Calculated properties

PbZn6Te7 [R3m]
functional: r2SCAN meta-GGA
hole conductivity effective mass (directional harmonic mean): 0.351 m0

cubic CsMnCl3, -3% biaxial strain in the (001) plane
functional: PBEsol+SOC
largest atomic spin magnetic moment: 4.268 μB
maximum absolute local orbital moment: 0.005 μB

BaSrTiS4 [P2_1/m]
functional: MS1
remark: doubtful: it includes the strain energy of another functional's geometry
heat of formation: -1.95 eV/atom

PbSrTi2O6 [P4/mmm], at 6 GPa
functional: PBEsol0
computed band gap: 3.91 eV
experiment: Pb0.5Sr0.5TiO3 (alloy): optical gap 3.55 eV (film)

Ta2O5 [Cmmm], +3.6% shear strain between [001] and [100]
functional: DFT (PBEsol)
strain energy Es: 3.497 meV per atom
shearing stress: 2.272 GPa

Nb5Cu2 [I4/mmm]
functional: DFT-LDA
near-Fermi-level density of states (DOS, window half-width ≈ 0.2 eV): 0.971 states/eV per atom

MoMnFeGa [P-43m]
functional: DFT (PBEsol)
remark: without LO-TO splitting
top zone-centre optical mode: 310 1/cm

Mn8Ge [I4/mmm], +1.6% biaxial strain in the (001) plane, other dimensions held
functional: PET-OMat-S (machine-learned potential)
strain energy Es: 3.266 meV per atom
mean biaxial stress (tension positive): 2.490 GPa

TiCoNiCu [Pmmm]
functional: HSEsol
near-Fermi-level density of states (DOS, window half-width ≈ 0.2 eV): 0.138 states/eV per atom
G_Hill: 99.27 GPa
Young's modulus E in the Hill approximation: 258.6 GPa
Poisson's ratio (Voigt–Reuss–Hill average): 0.303
polycrystalline longitudinal sound velocity: 6.428 km/s
isotropic aggregate VS: 3.420 km/s

Pd5AuGe3 [P6_3/mcm], at 2.5 GPa
functional: r2SCAN meta-GGA
near-Fermi-level density of states (DOS, window half-width ≈ 0.4 eV): 0.414 states/eV per atom

In2Al2NAs3 [Amm2], +6.75% shear strain between [100] and [001]
functional: r2SCAN meta-GGA
mean NN distance: 2.247 angstrom
shortest As–X distance (X in the first shell): 2.427 angstrom
longest As–X distance (X = first-shell neighbor): 2.665 angstrom

Ca2Pd4As3Sb [P-4m2]
functional: HSE06 hybrid DFT
computed band gap: 0.00 eV

MoPdTe4 [P2_1/c]
functional: DFT (PBEsol)
lowest zone-center optical phonon frequency (negative if imaginary): 61.24 1/cm

ReOF4 [C2/c]
functional: BEEF-vdW
atomic volume: 15.7 Å³ per atom
experiment: volume 14.83 Å³/atom (diffraction)

Sr2Cu2Al [R-3m], +1.2% biaxial strain in the (0001) plane
functional: HSE06 hybrid DFT
near-Fermi-level density of states (DOS, window half-width ≈ 0.2 eV): 0.518 states/eV per atom

Ba2Ca2ZnCu [Amm2]
functional: DFT (PBEsol)
near-Fermi-level density of states (DOS, window half-width ≈ 0.2 eV): 1.011 states/eV per atom